Computed values

monoclinic ZnAl₂Se₂S₂ [C2] by r²SCAN -> hydrogenic donor ionization energy E_D 73.9 meV, a_B* of a hydrogen-like donor 12.3 Å, static dielectric constant for point-charge screening 7.9
triclinic Ca₁₆CoSi₇O₃₂ [P1] by r²SCAN (remark: the magnetic order is undecided) -> net magnetic moment μ 0.09 μB per atom
orthorhombic FeZn₂ [Cmcm], (011) facet by r²SCAN (remark: perhaps lowered by a distortion) -> E_surf 1.39 J/m2
Y2InSe [P63/mmc], (10-10) surface by r2SCAN+rVV10 -> E_surf 0.85 J/m2
cubic BaSnO₃ [Pm3̄m] by HSE06 -> calculated smallest direct band-gap energy E_g,dir 3.08 eV [measured: smallest direct gap = 3.57 eV (cubic perovskite, single crystal, 300 K, STEM-EELS)]
tetragonal Cs₅P₂I [I4/mcm], (102) facet by r2SCAN+rVV10 -> E_surf 0.27 J/m2
monoclinic ScIn(PO₄)₂ [C2/m], (101) facet by r²SCAN -> E_surf 0.81 J/m2
orthorhombic Zr₂Co₂Ga [Immm] by r²SCAN -> modulus of elasticity in shear 55 GPa, E 147 GPa
TiTaN [P3m1], neutral N vacancy, N-rich by r²SCAN -> ΔE_f 4.24 eV
LaCeNiPt [Amm2] by r²SCAN -> volume 23.5 Å³/atom
monoclinic Zr₂TaC₂ [C2/m] by r²SCAN -> elongation of the equilibrium crystal habit 1.09, Wulff shape flatness 1.09, area fraction of the dominant facet family in the Wulff shape 28 %, weighted surface energy of the Wulff shape 2.14 J/m2, energy of formation of a 5 nm nanocrystal -0.501 eV/atom, Wulff shape sphericity Ψ 0.88
MgIn2N2 [P63/mmc] by r2SCAN+rVV10 -> modulus of elasticity in shear 66 GPa, E 167 GPa
orthorhombic LiScSiO₄ [Pnma] by HSE06 -> enthalpy of formation -3.12 eV/atom
rock-salt TiC [Fm3̄m], P at infinite dilution by r²SCAN -> C-site substitutional solution enthalpy of P -0.01 eV, E_sol(P_C) at the solubility limit 1.60 eV, relaxation volume of P on the C site 10.0 Å3
monoclinic MgHg₇Zn₂₄S₃₂ [Cm] by r2SCANh -> volume 20.9 Å³/atom
Pr3Re2O9 [P-1], gap: HSE06, wavelength: 589, thickness: 500 by r2SCAN with independent particles and HSE06's gap, at long wavelengths -> static refractive index in the independent-particle approximation 2.50, Δn(ω→0) in the IPA 0.202
cubic PbZn₇In₁₆O₃₂ [P4̄3m] by r2SCAN, from the elastic constants -> v_L (polycrystal) 5.76 km/s, polycrystalline shear wave velocity v_s 2.87 km/s, Debye temperature (T_D) derived from the elastic tensor 407 K
tetragonal LaMg₂Ag₄ [I4/mmm] by r²SCAN -> enthalpy of formation -0.27 eV/atom
Ca7Sb3O2 [I4/mmm] by r2SCAN+rVV10 -> modulus of elasticity in shear 34 GPa, E 84 GPa
rhombohedral ordered LiTa₀.₁₂₅Nb₀.₈₇₅O₃ [R3], Ga dopant on a Nb site (Ga_{Nb}) by the study of a defect (r2SCAN, along one configuration coordinate) -> full width at half maximum of the defect emission at 300 K 0.86 eV, total Huang-Rhys (HR) factor of the defect centre 16.3
tetragonal BaCrN₂ [P4/nmm] by r²SCAN -> bulk modulus K 113 GPa
monoclinic BeGeAsP [Cc] by r2SCAN+rVV10 -> volume 18.5 Å³/atom
güggenite (Cu₂MgO₃) by r²SCAN -> net magnetic moment μ 0.00 μB per atom
orthorhombic CuPtAsS₂ [Cmc2₁], (010) facet by the study of adsorption in HSE06 (starting from r2SCAN's structures) -> HSE06 adsorption energy of S 0.89 eV